DFT results

Within PBEsol, Ba₃MnO₄ [R3̄c] is found to have a V/N of 18 Å^3/atom.

PNO2F6 [C2/m] was studied in rev-vdW-DF2, where its V/N equals 12 Å^3/atom.

Within r²SCAN+D4, C₈H₉FN₂O₃ [P1̄] is found to have a V/N of 9 Å^3/atom.

Within r²SCAN+D3(BJ), FeBr₄ [I4̄2m] is found to have a V/N of 30 Å^3/atom.

PbSiO₃ [Amm2] was studied in r2SCAN, where its V/N equals 13 Å^3/atom. In the lab, PbSiO3 (P2/c) shows a volume of 14.79 Å³/atom (diffraction).

CsMnFeO₆ [P3̄1c] was studied in PBEsol (remark: not the ground state), where its V/N equals 15 Å^3/atom.

Cs₂NaScCl₆ double perovskite [Fm3̄m] was studied in PBEsol, where its V/N equals 28 Å^3/atom.

C₄H₆ [C2/m] ((001) in-plane biaxial strain of -0.75%) was studied in r²SCAN+D3(BJ) (remark: doubtful), where its V/N equals 9 Å^3/atom.

Within LDA, C₁₄H₂₄Ge₂ [C2/m] is found to have a V/N of 9 Å^3/atom.

Within HISS, Ru₂Co₃PtAl₆ [P4/mmm] (remark: doubtful) is found to have a V/N of 13 Å^3/atom.

ZnGa₂Po₄ [C2] was studied in PBEsol, where its V/N equals 32 Å^3/atom.

Within HSE06+D3(BJ), Zr₃Se₂ [I4/mmm] (at a pressure of 4.5 GPa) is found to have a V/N of 19 Å^3/atom.